Within DD-r²SCANH, monoclinic ordered Sr₀.₅Ca₀.₅PbTe₂ (P2/m, monoclinic) is found to have a computed widest gap near the Fermi level of 2.368 eV and a computed gap between filled and empty levels of 2.368 eV.
Within HSE06 hybrid DFT, a neutral tellurium vacancy (V(Te)) in monoclinic Ag₂HgSnS₃Te (Cm, monoclinic) (calculated in a cell of 32 atoms) is found to have a computed widest gap near the Fermi level of 0.810 eV and a computed gap between filled and empty levels of 0.810 eV.
A neutral magnesium vacancy (V(Mg)) in monoclinic MgY₂ZrO₆ (P2₁/c, monoclinic) (calculated in a cell of 40 atoms) was studied in DD-RSH-CAM, where its computed widest gap near the Fermi level equals 4.440 eV, its computed gap between filled and empty levels equals 1.400 eV, its net spin moment of the cell equals 2 μB and its largest spin moment on one atom equals 0.505 μB.
Within GFN1-xTB (tight binding), WMoS3Se (Imm2) (remark: doubtful: it relaxed to a cell whose proportions differ from the given one's by over 8%) is found to have a computed widest gap near the Fermi level of 0.735 eV and a computed gap between filled and empty levels of 0.735 eV.
tetragonal Rb₅RhSeO₂ (P4/mmm, tetragonal) was studied in SCAN0, where its computed widest gap near the Fermi level equals 3.473 eV, its computed gap between filled and empty levels equals 3.473 eV and its largest spin moment on one atom equals 1.504 μB.
Within HSE06 hybrid DFT, an arsenic substitutional on sulfur (As(S)) (next to 4 Zn) in rhombohedral HgZn₂S₂Se (R3m, rhombohedral) (1 of 8 replaced) (remark: doubtful) is found to have a computed widest gap near the Fermi level of 1.078 eV, a net spin moment of the cell of 0.000 μB and a largest spin moment on one atom of 0.000 μB.
A zirconium substitutional on bismuth (Zr(Bi)) in rhombohedral Ba₂BiTaO₆ (1 of 4 replaced) was studied in r²SCAN+rVV10, where its computed widest gap near the Fermi level equals 2.572 eV and its computed gap between filled and empty levels equals 0.000 eV. In experiments on Ba2BiTaO6 (R-3), the band gap is 3.2 eV (film, 40 nm, optical absorption).
Within HSE06 hybrid DFT, a neutral cesium self-interstitial (Csᵢ) in orthorhombic CsGaH₄ (Pnma, orthorhombic) (calculated in a cell of 48 atoms) is found to have a computed widest gap near the Fermi level of 5.413 eV, a computed gap between filled and empty levels of 0.116 eV and a largest spin moment on one atom of 0.038 μB.